* Ni3CoSi2 [Pmc2_1], point defect Sb_Si (next to 4 Co and 6 Ni), 1 out of 8: r2SCAN ΔE_sub 2.20 eV
* NaCl-type chromium monotelluride, (001) surface plane, 8.6 Å slab: PBE net magnetic moment μ 2.00 μB per atom
* GaAl2P2As [Imm2]: PBEsol a-axis length 3.913 Å, lattice parameter b 11.73 Å, c 5.527 Å
* α-quartz germanium dioxide [P3_221], (0001) surface plane, 7.6 Å slab: PBEsol conduction band minimum below the vacuum level 5.45 eV
* GaInSb2 [P3m1], (11-20) surface plane, 9.1 Å slab: LDA conduction band minimum below the vacuum level 4.11 eV
* AlLaH6 [R-3m], (11-20) surface plane, 9.7 Å slab: r2SCAN (remark: doubtful: it includes the strain energy of another functional's geometry) surface energy 0.52 J/m²
* demicheleite-(Cl) (BiSCl) [Pnma], neutral Cl vacancy, 24-atom cell: revPBE+D3(BJ) (remark: doubtful) cell spin magnetic moment 0.333 μ_B, maximum site-projected spin moment 0.045 μ_B
* CsRbScTlCl6 [F-43m]: PBEsol highest Γ-point phonon frequency of the simulation cell 294.3 cm^-1
* PbPt2O4 [P-1], point defect Ag_Pt (site 3 of 4), 1 out of 8: PBE DOS within ~0.4 eV of EF 0.336 states/eV per atom
* Cd2PI [R3m], point defect S_P, 1 out of 7: LDA calculated max. energy gap near EF 0.202 eV, calculated E_LUMO − E_HOMO 0.000 eV
* ScLiS2 [R-3m], point defect P_S, 1 out of 26: MACE-MPA-0 (machine-learned potential) ΔE_sub 2.32 eV
* GeC7 [P-43m], point defect P_Ge, 1 out of 8: GFN1-xTB (tight binding) calculated max. energy gap near EF 4.208 eV, calculated E_LUMO − E_HOMO 0.000 eV
* MnNiTi2O6 [R3]: PBEsol+U (remark: not the ground state) maximum site-projected spin moment 4.643 μ_B
* magnesium germanium nitride [P3m1], (11-20) surface plane, 9.6 Å slab: PBE (remark: doubtful: it includes the strain energy of another functional's geometry) surface energy 1.07 J/m²
* orthorhombic perovskite barium titanate, Ti-site vanadium, 1 out of 6: PBE a-axis length 3.993 Å, lattice parameter b 5.785 Å, c 5.817 Å, average of the 4 shortest interatomic distances from the doping site 1.915 Å, change in average atomic volume -0.864 %
* Ru2LaSi2 [I4/mmm], point defect Ni_Si, 1 out of 10: TPSS DOS within ~0.4 eV of EF 0.600 states/eV per atom
* LaCsNF [R3m], point defect C_N, 1 out of 7: PBEsol calculated max. energy gap near EF 0.945 eV, calculated E_LUMO − E_HOMO 0.000 eV
* Y2O3 [R-3c], (0001) surface, 7.6 Å film: HSE06@PBE calculated minimum direct band gap 4.367 eV [lab value: bulk Y2O3 (Ia-3): band gap 5.6 eV (approximate value)]
* InSbSeTe2 [R3m], two-dimensional (2D) nanosheet, 1 monolayer: vdW-DF-C09 (remark: doubtful) conduction band minimum below the vacuum level 4.26 eV
* AlGa3InP4As [Cm]: PBEsol atomic volume 21.6 Å^3/atom
* BiIn2Ag3O6 [C2/m], (010) surface plane, 10.2 Å slab: vdW-DF-cx VBM depth below vacuum 5.09 eV
* Zr2N2ClBr [R3m]: LDA average electron effective mass 0.87 m_e
* Sn2Si4C5Ge [Pm], neutral Li interstitial, 24-atom cell, from the pure elements: LDA (remark: doubtful: it includes the strain energy of another functional's geometry) E_form -0.34 eV
* Al3P2As [Imm2], (010) surface, 11.7 Å film: HSE06@PBE conduction band minimum below the vacuum level 4.22 eV
* Ge9Si25P2 [Cm], intermediate pair: AM05 (remark: doubtful: it includes the strain energy of another functional's geometry) pair association energy (negative favors association) -0.107 eV
* MoWSe4 [Pmmn]: PBE+D3(BJ) atomic volume 19.8 Å^3/atom
* Ta3HfMn2Sb2 [Pm]: PBE density 12.65 g/cm^3, ⟨dNN⟩ 2.649 Å, a-axis length 5.134 Å, lattice parameter b 5.310 Å, c 5.175 Å, angle between the a and c axes of the conventional cell 91.47 deg
* Zr2Rh2BiSb [R3m]: PBE bulk modulus B 130 GPa
* Janus SnSSe [P3m1], two-dimensional (2D) nanosheet, 3L: HSE06 calculated energy band gap 1.30 eV [lab value: SnSSe (alloy, P-3m1): band gap 1.59 eV (nanostructure, diffuse reflectance)]
* VZr [Pm-3m]: r2SCAN net magnetic moment μ 1.41 μB per atom
* Co9Cu [Amm2]: PBE DOS within ~0.2 eV of EF 0.790 states/eV per atom, spin polarisation near the Fermi level -59.10 %, maximum site-projected spin moment 1.691 μ_B
* copper [Fm-3m], point defect Cu_i (q = 0), supercell of 27 atoms: PBEsol DOS within ~0.4 eV of EF 0.304 states/eV per atom